tetragonal Mg3PtAu2(101) surface in No. 123, 12.1 Å film | r2SCAN meta-GGA | calculated band gap: 0.00 eV
tetragonal CaAu4Cd2(100) surface in No. 139, 3.5 Å film | HSE12 | calculated band gap: 0.00 eV
Ag2Zn2TeO6 in C2/m, (010) surface, 13.8 Å film | mBEEF | calculated band gap: 1.16 eV
tetragonal Hf3Se(110) surface in No. 82, 15.3 Å film | r2SCAN meta-GGA | calculated band gap: 0.00 eV
tetragonal ordered In0.2Ga0.8As(100) surface in No. 119, 4.1 Å film | HSE06 hybrid DFT | calculated band gap: 1.98 eV; vs expt.: In0.2Ga0.8As (alloy, F-43m): band gap = 1.13 eV (film, 300 K, direct; epitaxial single crystal on (100) GaAs, n = 1e17-1e18 cm-3, electroreflectance)
tetragonal NaLiTe in No. 129 | sX-LDA | calculated band gap: 2.59 eV
orthorhombic ordered AlP0.4Sb0.6 in No. 44 | SCAN+rVV10 | calculated band gap: 0.91 eV
triclinic Fe4PdNi7 in No. 2 | r2SCAN meta-GGA | calculated band gap: 0.00 eV
trigonal RbLiTeCl6(11-20) surface in No. 149, 6.6 Å film | HSE06 hybrid DFT | calculated band gap: 2.87 eV
cubic MgRh2Si(110) surface in No. 225, 8.4 Å film | DFT (PBEsol) | calculated band gap: 0.00 eV
cubic TaOsSb in No. 216 | HSE06 hybrid DFT | calculated band gap: 1.23 eV
monoclinic CaIrGaAl(001) surface in No. 12, 7.1 Å film | HSE06 hybrid DFT | calculated band gap: 0.00 eV
orthorhombic Hf2TiN(010) surface in No. 71, 10.2 Å film | HSE06 hybrid DFT | calculated band gap: 0.00 eV
rhombohedral ordered GeSe0.5Te0.5 in No. 160 | vdW-DF-cx | calculated band gap: 0.35 eV
orthorhombic Rb2PdBr3I in No. 38 | LAK | calculated band gap: 1.19 eV
cubic Se(111) surface in No. 221, 16.1 Å film | DFT-LDA | calculated band gap: 0.00 eV; vs expt.: bulk Se (P3121): band gap = 1.74 eV
monoclinic NaLiZnSe2(010) surface in No. 12, 8.1 Å film | HISS | calculated band gap: 3.08 eV
orthorhombic Ba2SrO3 in No. 71 | RS-DDH | calculated band gap: 4.22 eV
Ti3Ir2NiIn2Al, (010)-oriented slab, about 13 Å thick (on the ordered crystal's own axes), with Ga for the outermost In | DFT (PBEsol) | calculated band gap: 0.00 eV
tetragonal Nb2Si(101) surface in No. 140, 9.8 Å film | HSE12s | calculated band gap: 0.00 eV
chalcopyrite BeGeN2(110) surface, 4.4 Å film | HSE06 hybrid DFT | calculated band gap: 2.28 eV; vs expt.: bulk BeGeN2 (Pmc21): band gap = 4.9 eV (powder, diffuse reflectance)
Ti2FeIr2PdGa2 in P-4m2 | HSE06 hybrid DFT | calculated band gap: 0.00 eV
MgCdS2, (010) film, about 13 Å thick | HISS | calculated band gap: 2.74 eV
TiAu2 in I4/mmm, (101) surface, 15.8 Å film | HSE06 hybrid DFT | calculated band gap: 0.00 eV
tetragonal SrMoO4 | DFT-LDA | calculated band gap: 3.51 eV
orthorhombic Pd3S(100) surface in No. 63, 7.3 Å film | r²SCAN+SOC | calculated band gap: 0.00 eV
tetragonal Sc4Pd5Ag(110) surface in No. 123, 9.3 Å film | HSE06 hybrid DFT | calculated band gap: 0.00 eV
Hg3ZnS4, (010) film, about 8 Å thick (on the ordered crystal's own axes), with Te for the outermost S | HSEsol | calculated band gap: 1.62 eV
trigonal Fe2Co3Ge(10-10) surface in No. 164, 6.9 Å film | HSE06 hybrid DFT | calculated band gap: 0.00 eV
KOsF6 in R-3, (11-20) surface, 7.5 Å film | DFT (PBEsol) | calculated band gap: 1.24 eV
ThCr2Si2-type BaRh2As2(101) surface in No. 139, 11.5 Å film | DFT (PBEsol) | calculated band gap: 0.00 eV
Cs2SnCl2At2 in I4/mmm, (100) surface, 13.9 Å film | HSE06 hybrid DFT | calculated band gap: 2.44 eV